Compound & Space group & System & Functional & Remark & Average volume per atom [Å³ per atom] & lab value \\
\hline
BaCaTi$_{2}$O$_{6}$ & P4/mmm, no. 123 & [110] axis strained uniaxially by -1% & GGA-PBEsol & - & 11.9 & - \\
Cd2SeTe & P3m1 & - & bond-order (force field) & - & 30.7 & - \\
MoAg & Cmmm, no. 65 & - & GGA-PBE & - & 16.4 & - \\
cubic BaTiO$_{3}$ & Pm$\bar{3}$m, no. 221 & - & WC & - & 12.6 & volume = 12.89 Å³/atom (diffraction) \\
FePtAuNi & Pmmm & at 2 GPa & PET-OMat-S (machine-learned potential) & - & 14.1 & - \\
tetragonal Ba2MoO6Ti & P4/mmm, #123 & - & PET-MAD-S 1.6 (machine-learned potential) & - & 13.0 & - \\
GeSiO$_{4}$ & P2$_{1}$2$_{1}$2, no. 18 & (100)-plane biaxial strain: -1.2% & rigid-ion Morse (force field) & - & 8.7 & - \\
Al$_{2}$S$_{3}$ & R$\bar{3}$c, no. 167 & (0001)-plane biaxial strain: -3% & GGA-PBEsol & - & 16.4 & - \\
Ni$_{2}$HgSi & P4/mmm, no. 123 & - & GGA-PBE & - & 13.6 & - \\
Cd$_{2}$STe & P$\bar{4}$m2, no. 115 & - & PBE+D3 & - & 29.8 & - \\
NiSi & Pmmn, no. 59 & [010] axis strained uniaxially by +1.5% & PET-OMat-S (machine-learned potential) & - & 11.6 & unstrained NiSi (Pnma): volume = 12.09 Å³/atom (diffraction) \\
HfSiO$_{4}$ & I4$_{1}$/amd, no. 141 & - & GGA-PBE & - & 11.1 & volume = 10.73 Å³/atom (diffraction) \\
CoHfO$_{3}$ & R3c, no. 161 & - & MACE-MPA-0 (machine-learned potential) & - & 11.9 & - \\
CeZr & R$\bar{3}$m, no. 166 & - & GGA-PBEsol & doubtful & 23.9 & - \\
hexagonal diamond Si & P63/mmc & - & GGA-PBEsol & - & 20.1 & Si (Fd-3m): volume = 20.02 Å³/atom (298 K, diffraction) \\
NaAg$_{3}$Cl$_{4}$ & P$\bar{4}$3m, no. 215 & - & GFN1-xTB (tight binding) & - & 26.8 & - \\
V$_{2}$GaN & P6$_{3}$/mmc, no. 194 & [0001] axis strained uniaxially by +2% & GGA-PBE & - & 11.9 & - \\
GaBP$_{2}$ & P3m1, no. 156 & - & GGA-PBEsol & - & 15.6 & - \\
CdZnTe2 & P3m1 & -0.8% biaxial strain in the (0001) plane & MACE-MPA-0+D3(BJ) (machine-learned potential) & - & 31.5 & - \\
Ba$_{2}$TiSnO$_{6}$ & Amm2, no. 38 & [001] axis strained uniaxially by +1.6% & PBEsol+U & - & 13.7 & - \\
Al$_{2}$AsSb & R3m, no. 160 & (0001)-plane biaxial strain: -0.8% & GGA-PBE & - & 26.5 & - \\
B1 ScSb & - & - & AM05 & - & 24.7 & volume = 25.14 Å³/atom (diffraction) \\
In3GaSbBi3 & Pmm2 & +1% uniaxial strain along [100] & GGA-PBEsol & - & 27.9 & - \\
WAg & R$\bar{3}$m, no. 166 & - & GGA-PBEsol & - & 16.0 & - \\
GeSi$_{2}$C$_{3}$ & P6$_{3}$mc, no. 186 & - & GGA-PBEsol & - & 10.9 & - \\
Rb2CaH4 & I4/mmm & -2% biaxial strain in the (110) plane & WC & - & 20.0 & unstrained Rb2CaH4 (I4/mmm): volume = 21.57 Å³/atom (diffraction) \\
TaMoSe$_{2}$Te$_{2}$ & P3m1, no. 156 & - & optB88-vdW & - & 24.6 & - \\
TaTi3Si4 & Pmmm & -1% uniaxial strain along [001] & GGA-PBEsol & - & 14.5 & - \\
W$_{4}$S$_{7}$Se & Pm, no. 6 & (001)-plane biaxial strain: -1.6% & MACE-MPA-0+D3(BJ) (machine-learned potential) & - & 17.7 & - \\
NbW & Pm$\bar{3}$m, no. 221 & - & GGA-PBEsol & - & 16.5 & - \\
IrCu$_{2}$Al$_{3}$ & Cmmm, no. 65 & (001)-plane biaxial strain: +3.6% & PET-OMAD-S (machine-learned potential) & - & 13.5 & - \\
AuLi$_{5}$Cl$_{6}$ & R3, no. 146 & [0001] axis strained uniaxially by +1.2% & GGA-PBE & - & 21.9 & - \\